DFT results

Crystal	Space group	System	Functional	Remark	Result	measured
kesterite Cu2ZnGeS4	I-4	Pb substituting for Zn, 1 in 5	DFT-HSE06	-	theoretical widest band gap in the vicinity of the Fermi level 1.709 eV; theoretical highest occupied to lowest unoccupied eigenvalue gap 1.709 eV	undoped Cu2ZnGeS4 (I-4): band gap 2.11 eV (10 K, optical transmission)
Pd4PtTa2	C2/m	(001) facet, film 12.6 angstroms in thickness	PBEsol+SOC	-	workfunction 4.8 eV	-
Ir4Nb5Rh	P4/mmm	Pt incorporated on the Rh sublattice (PtRh), 1 out of 4	vdW-DF3-opt1	-	DOS near EF (about ±0.4 eV) 0.795 states/eV per atom	-
Cd2Hg2SSeTe2	Cm	-	DFT-r2SCAN	-	average volume per atom 31 A^3/atom	-
AsCaPSrZn	Cmc21	neutral Zn antisite on the P site (ZnP), 30 atoms per supercell	DFT-r2SCAN	doubtful: the result may have an error that comes from the set-up or the analysis	largest local magnetic moment (spin contribution) 0.149 μ_B	-
PdS8Ti4	I-4m2	neutral Pd antisite on the Ti site (PdTi), 26-atom supercell, elemental reference states	r2SCAN+SOC	-	formation energy 3.8 eV	-
Cd2Se3TeZn2	R3m	-	DFT-PBEsol	-	C13 35.94 GPa; C33 94.11 GPa; C44 16.77 GPa; isotropic Poisson ratio (VRH) 0.338; polycrystalline P-wave velocity 3.769 km s⁻¹; aggregate shear-wave velocity VS 1.866 km s⁻¹	-
Co3Ni2Si5	P4/mmm	(110) surface, 7.9 Å film	DFT-r2SCAN	-	mean distance to the closest neighbouring atom 2.327 Å; slab thickness d between the centres of the outermost atoms 6.106 Å; shortest nearest-neighbor distance 2.247 Å	-